Simulation summary

AgCuZnSnTe4 (Ama2, #40) was studied in PET-OMAD-S (machine-learned potential), where its bulk modulus K equals 46 GPa.

Ni2PdCuSn4 (P-3m1, #164) was studied in MACE-MPA-0 (machine-learned potential), where its bulk modulus K equals 90 GPa.

Within PET-OMAD-S (machine-learned potential), Cu7In (Fm-3m, #225) is found to have a bulk modulus K of 131 GPa.

LuIn3C3 (P63/mmc) was studied in PET-OMat-S (machine-learned potential), where its bulk modulus K equals 106 GPa.

Within LDA, CaAgPb2 (P4/nmm, #129) is found to have a bulk modulus K of 53 GPa.

CsRhS2 (R-3m, #166) was studied in PBEsol, where its bulk modulus K equals 72 GPa.

Within PBEsol, NiAgAu2In2 (P3m1) is found to have a bulk modulus K of 117 GPa.

Co2PtAl4 (Imm2) was studied in PBEsol, where its bulk modulus K equals 154 GPa.

Within EAM (force field), Fe2Au6Ag (C2/m, #12) is found to have a bulk modulus K of 173 GPa.

Within MACE-MPA-0 (machine-learned potential), Li2O (P42/mnm, #136) is found to have a bulk modulus K of 63 GPa. Experimentally, Li2O (Fm-3m) has a bulk modulus of 82 GPa (300 K, from elastic constants by inelastic neutron scattering).

Within rigid-ion Morse (force field), CaMgSn2O6 (Pmn21, #31) is found to have a bulk modulus K of 161 GPa.

Within HSE06, Au5NiBi (P4/mmm, #123) is found to have a bulk modulus K of 110 GPa.

ZrTa3Pt2Ge4 (P-1, #2) was studied in PET-OMAD-S (machine-learned potential), where its bulk modulus K equals 171 GPa.

B2 PuS was studied in LDA, where its bulk modulus K equals 110 GPa. Experiment gives PuS (Fm-3m) a bulk modulus of 119 GPa.

Within MACE-MPA-0 (machine-learned potential), Ag3InSn2 (P6/mmm) is found to have a bulk modulus K of 47 GPa.

Within PET-MAD-S 1.6 (machine-learned potential), Nb3B4 (Immm, #71) is found to have a bulk modulus K of 228 GPa.

Pt3AuBi8 (R-3, #148) was studied in PET-MAD-S 1.6 (machine-learned potential), where its bulk modulus K equals 83 GPa.

Within PBEsol, Y2CoIn8 (P4/mmm) is found to have a bulk modulus K of 71 GPa.

MgMnTeO6 (P312) was studied in PBEsol (remark: not the ground state), where its bulk modulus K equals 131 GPa.

Within MACE-MPA-0 (machine-learned potential), Ba2SrRuO6 (R-3, #148) is found to have a bulk modulus K of 96 GPa.

Within MACE-MPA-0 (machine-learned potential), CuPd4Se (C2/m, #12) is found to have a bulk modulus K of 125 GPa.

Within PET-OMat-S (machine-learned potential), Nb3W4Mo (P4/mmm, #123) is found to have a bulk modulus K of 239 GPa.

Within r2SCAN, ordered Sc2Sn0.5Si0.5S (I-4m2, #119) is found to have a bulk modulus K of 83 GPa.

Within r2SCAN, CaH2 (P4/nmm, #129) is found to have a bulk modulus K of 45 GPa.

Within PET-OMat-S (machine-learned potential), RuNi6Pd2 (Immm, #71) is found to have a bulk modulus K of 177 GPa.

Within PBEsol, CoRh4Ni2Cu (P4mm, #99) is found to have a bulk modulus K of 241 GPa.

LiGaS2 (I-42d, #122) was studied in PET-OMat-S+D3(BJ) (machine-learned potential), where its bulk modulus K equals 49 GPa.

Within PET-MAD-S 1.6 (machine-learned potential), CsZnP (P-6m2, #187) is found to have a bulk modulus K of 38 GPa.

YGe3 (Cmcm, #63) was studied in r2SCAN, where its bulk modulus K equals 81 GPa.

ZnAl2B6 (P6/mmm, #191) was studied in PBEsol, where its bulk modulus K equals 191 GPa.

Within MACE-MPA-0 (machine-learned potential), MnNiSe2O8 (P-3m1, #164) (remark: not the ground state) is found to have a bulk modulus K of 85 GPa.

Within SevenNet-0 (machine-learned potential), Fe7Co (I4/mmm, #139) is found to have a bulk modulus K of 94 GPa.